DFT results

GGA-PBEsol gives ordered CaSe0.25S0.75 (Pm-3m) a K0 of 59 GPa.

PET-OMAD-S (machine-learned potential) predicts that ordered Ta0.75Nb0.25 (Fm-3m) has an aggregate shear-wave velocity VS of 1.239 km/s and an elastic Debye temperature θD of 161.2 K. In the lab, Ta0.75Nb0.25 (alloy, Im-3m) shows a Debye temperature of 260 K.

GGA-PBEsol predicts that diamond cubic Si (Fd-3m) has a Hill-averaged shear modulus GH of 61.60 GPa, a Young's modulus (Voigt–Reuss–Hill average) of 151.6 GPa, an elastic stiffness c11 of 156.7 GPa, an elastic stiffness c12 of 62.41 GPa, an elastic stiffness c44 of 73.68 GPa and a highest phonon frequency at q = 0 for the cell used in the calculation of 509.3 1/cm. Experimentally, Si (Fd-3m) has a shear modulus of 66.6 GPa (isotropic aggregate from single-crystal data), a Young's modulus of 160 GPa (roughly), a C11 of 167.4 GPa (single crystal, 298 K), a C12 of 64 GPa (single crystal, 300 K) and a C44 of 79.56 GPa (cubic, single crystal).

r²SCAN gives delta-AuSn (P63/mmc) a frequency of the lowest Γ-point optical mode (negative values denote imaginary frequencies) of 48.94 1/cm, an e-ph resistivity at 300 K (I ∥ ab) of 10.91 μΩ-cm, a ρph(300 K) along c of 15.11 μΩ-cm, an electron-phonon mass enhancement parameter λ of 0.547 and an electronic MFP λe (T = 300 K) of 9.668 nm. As measured, it has a resistivity of 8 μΩ cm (298 K) and a resistivity of 10 μΩ cm (nickel arsenide structure, 298 K, approximate).

GGA-PBEsol gives ZrTaC2 (P4/mmm) a K0 of 289 GPa.

GGA-PBEsol gives α′-Ag3In (Pm-3m) (-1% biaxial strain in the (001) plane) a ρ0λ along c of 9.245 10⁻¹⁶ Ω m².

GGA-PBEsol gives bcc K a mean density of states in a window of roughly ±0.2 eV centred on EF of 0.747 states/eV per atom, an average Fermi velocity of 8.189 10⁵ m/s, a Hill-averaged shear modulus GH of 1.29 GPa, a Young's modulus (Voigt–Reuss–Hill average) of 3.46 GPa, an elastic stiffness c11 of 4.19 GPa and an elastic stiffness c12 of 3.49 GPa. In the lab, it shows a shear modulus of 1.3 GPa (bcc), a Young's modulus of 3.53 GPa (bcc), a C11 of 3.715 GPa (single crystal) and a C12 of 3.15 GPa (bcc, single crystal, 295 K).

GGA-PBE predicts that wurtzite InSb (started as wurtzite) has an average volume per atom of 36 Å^3/atom. As measured, InSb (F-43m) has a volume of 33.85 Å³/atom (diffraction).

GGA-PBE predicts that m-HfO2 has a theoretical E_gap of 4.1 eV. Experimentally, it has a band gap of 5.8 eV (monoclinic).

r²SCAN predicts that Ru2Pt (P-3m1) has a mean density of states in a window of roughly ±0.2 eV centred on EF of 0.995 states/eV per atom and an average Fermi velocity of 5.430 10⁵ m/s.

PET-MAD-S 1.6 (machine-learned potential) gives fluorite CdF2 (-1% uniaxial strain along [001]) an elastic strain energy of 0.605 meV per atom and a longitudinal stress in uniaxial tension (+) or compression (−) of -1.511 GPa.

PBEsol on HSE06 bands + spin-orbit coupling predicts that InGaN2 (P-4m2) (+2.4% uniaxial strain along [001]) has a directionally averaged electron mobility at 300 K of 2917 cm2/V·s, a μn (∥ stress, 300 K) of 2720 cm2/V·s, an electron mobility μe at 300 K averaged over directions normal to the stress axis of 3016 cm2/V·s, a μh (300 K, directional average) of 122.6 cm2/V·s, a hole mobility along the stress direction at 300 K of 107.5 cm2/V·s and an average μh normal to the stress axis at 300 K of 130.2 cm2/V·s.

LDA gives NaSbF6 (Fm-3m) (-1.5% uniaxial strain along [111]) (remark: doubtful) a hole eff. mass (directional harmonic avg.) of 4.203 mₑ.

GGA-PBEsol predicts that rutile ZnF2 (P42/mnm) (remark: doubtful; without LO-TO splitting) has a highest Γ-point phonon frequency of 506 1/cm. As measured, ZnF2 (P42/mnm) has a highest zone-centre phonon of 522 cm⁻¹ (rutile, single crystal, B2g, Raman).

PBE0@PBE predicts that β-cristobalite SiO2 (I-42d) (+2% uniaxial strain along [001], other dimensions held) has a theoretical E_gap of 8.3 eV. Experimentally, unstrained SiO2 (amorphous) has a band gap of 8.8 eV (photoconductivity threshold taken as the gap).

GGA-PBEsol gives α-Sn (Fd-3m) (-1% biaxial strain in the (001) plane) a mean density of states in a window of roughly ±0.2 eV centred on EF of 0.065 states/eV per atom, a Hill-averaged shear modulus GH of 21.89 GPa, a Young's modulus (Voigt–Reuss–Hill average) of 56.39 GPa, a Poisson's ratio νH in the Hill approximation of 0.288, an aggregate compressional wave velocity VP of 3.585 km/s and an aggregate shear-wave velocity VS of 1.957 km/s. As measured, unstrained Sn (I41/amd) has a shear modulus of 20.8 GPa, a Young's modulus of 49.9 GPa (cast), a Poisson's ratio of 0.33 (293 K, annealed), a longitudinal speed of sound of 3.32 km/s (298 K) and a transverse speed of sound of 1.67 km/s (293 K, isotropic solid).

GFN1-xTB (tight binding) predicts that fluorite-type CoSi2 (+1.5% uniaxial strain along [001], other dimensions held) (remark: without LO-TO splitting) has a highest Γ-point phonon frequency of 326 1/cm.

GGA-PBEsol predicts that bcc W (-1% biaxial strain in the (111) plane) has a resistivity ρ at 300 K of 5 μΩ-cm. Experiment gives unstrained W (bcc, Im-3m) a resistivity of 5.3 μΩ cm (296 K).

GGA-PBE gives AlBP2 (R3m) a hole eff. mass (directional harmonic avg.) of 0.348 mₑ.

PBE0 predicts that LiZnN (F-43m) has a theoretical E_gap of 2.6 eV. Experiment gives LiZnN (F-43m) a band gap of 1.91 eV (at an unstated temperature).

GGA-PBEsol predicts that CaZn2P2 (P-3m1) has an elastic stiffness c33 of 128.1 GPa, an elastic stiffness c44 of 38.87 GPa, a Poisson's ratio νH in the Hill approximation of 0.233, an aggregate compressional wave velocity VP of 5.788 km/s, an aggregate shear-wave velocity VS of 3.413 km/s and an elastic Debye temperature θD of 425.4 K.

GGA-PBEsol gives cubic SrF2 (Fm-3m) (at 12 GPa) (remark: without LO-TO splitting) a highest Γ-point phonon frequency of 345 1/cm. In the lab, SrF2 (fluorite, Fm-3m) at ambient pressure shows a highest zone-centre phonon of 383 cm⁻¹ (300 K).

LDA gives B2AlP2Sb (P3m1) an elastic stiffness c33 of 269.3 GPa, an elastic stiffness c44 of 67.21 GPa, a Poisson's ratio νH in the Hill approximation of 0.218, a Vickers hardness (empirical model) of 11.76 GPa, an aggregate compressional wave velocity VP of 7.388 km/s and an aggregate shear-wave velocity VS of 4.438 km/s.

GGA-PBEsol gives gamma-ZrH (P42/mmc) (+0.75% shear strain between [001] and [100]) an electron-phonon mass enhancement parameter λ of 0.379 and an electronic MFP λe (T = 300 K) of 5.172 nm.

LDA gives KTaO3 (Pm-3m) (+0.75% biaxial strain in the (001) plane) a theoretical smallest direct gap of 2.663 eV. Experimentally, unstrained KTaO3 (Pm-3m) has a smallest direct gap of 4.15 eV (295 K, spectroscopic ellipsometry).

r²SCAN gives D022 TaAl3 (I4/mmm) (remark: without LO-TO splitting) a highest Γ-point phonon frequency of 369 1/cm.

PET-MAD-S 1.6 (machine-learned potential) predicts that CsCl-type RuGa (+2% biaxial strain in the (110) plane) has a frequency of the lowest Γ-point optical mode (negative values denote imaginary frequencies) of 177.2 1/cm.

GGA-PBEsol predicts that fcc Al (+1% uniaxial strain along [110]) has a resistivity ρ at 300 K of 2 μΩ-cm. In experiments on unstrained Al (Fm-3m), the resistivity is 2.7 μΩ cm.

GGA-PBEsol predicts that A15 V3Ge has a K0 of 202 GPa. In the lab, V3Ge (Pm-3n) shows a bulk modulus of 170 GPa (300 K).

r²SCAN gives HfSiC2 (P3m1) (-2.4% uniaxial strain along [1-100]) a hole eff. mass (directional harmonic avg.) of 0.605 mₑ.

PBE+D3(BJ) gives ZnS (P63/mmc) an E_form of -0.6 eV atom⁻¹. Measurements on ZnS (sphalerite, F-43m) find a formation enthalpy of -205.98 kJ/mol (298.15 K).

WC gives KLiTe (P4/nmm) an average volume per atom of 29 Å^3/atom. Measurements on KLiTe (P4/nmm) find a volume of 30.12 Å³/atom (diffraction).